- cooperite (platinum(II) sulfide): PBEsol (remark: doubtful) directionally averaged hole effective mass (harmonic mean) 0.331 m_e
- sphalerite (zinc sulfide): PBEsol bulk modulus 80 GPa; vs expt.: bulk modulus = 78 GPa (cubic, polycrystal, 293 K, isotropic average from single-crystal data)
- RbYTe2 (rubidium yttrium telluride) in No. 166: LDA ΔE_f -1.42 eV per atom
- WIr2Ag intermetallic in No. 123: r2SCAN volume 15.4 Å³ per atom
- NiAs-type SnCu: LDA N(E) within ~0.2 eV of E_F 0.320 states/eV per atom, Fermi velocity averaged over the Fermi surface 11.68 10⁵ m/s
- TiCu2Al intermetallic in No. 225, pressure: 16 GPa: PBEsol (remark: without LO-TO splitting) highest-frequency Γ mode without LO–TO splitting 343 cm^-1
- rocksalt yttrium monosulfide, +2% uniaxial deformation along [110], cell otherwise fixed: PET-OMat-S (machine-learned potential) min. optical phonon freq. at Γ (imag. as negative) 265.8 cm^-1
- ScLiGe (scandium lithium germanide) in No. 186: optB86b-vdW N(E) within ~0.2 eV of E_F 0.230 states/eV per atom
- scandium monoselenide in No. 194, fixed ScTe cell: PBEsol N(E) within ~0.2 eV of E_F 0.857 states/eV per atom, Fermi velocity averaged over the Fermi surface 3.008 10⁵ m/s, VRH shear modulus G 27.64 GPa, E_Hill 63.72 GPa, elastic stiffness constant C11 60.33 GPa, elastic stiffness constant C12 1.30 GPa
- normal spinel Mg2TiO4 in Fd-3m: PET-OMAD-S (machine-learned potential) κ_l,avg (300 K) 27.25 W/mK, average lattice thermal conductivity of the isotopically pure crystal at 300 K 27.89 W/mK
- B3 zinc oxide, +1.5% biaxial strain in (001), no Poisson relaxation: PBEsol strain-induced change in total energy 4.503 meV per atom, mean in-plane stress (negative in compression) 4.248 GPa
- strontium monosilicide in No. 63: PBEsol ρ(300 K) 38.4 μΩ·cm
- indium(I) bromide in No. 63, fixed InI cell: HSE06@PBE calculated lowest direct band-gap energy E_dir 2.021 eV; vs expt.: unstrained InBr (Cmcm): smallest direct gap = 2.33 eV (2 K, polarised reflection)
- KO3Cl phase II: PBEsol m_e* 1.13 m_e
- Y2B (yttrium boride) in No. 166: PET-OMat-S (machine-learned potential) volume 26.0 Å³ per atom
- TiWTaAl intermetallic in No. 216: EAM (force field) VRH shear modulus G 47.85 GPa, E_Hill 130.2 GPa, elastic stiffness constant C11 189.7 GPa, elastic stiffness constant C12 138.5 GPa, elastic stiffness constant C44 72.66 GPa, Poisson's ratio (Voigt–Reuss–Hill average) 0.360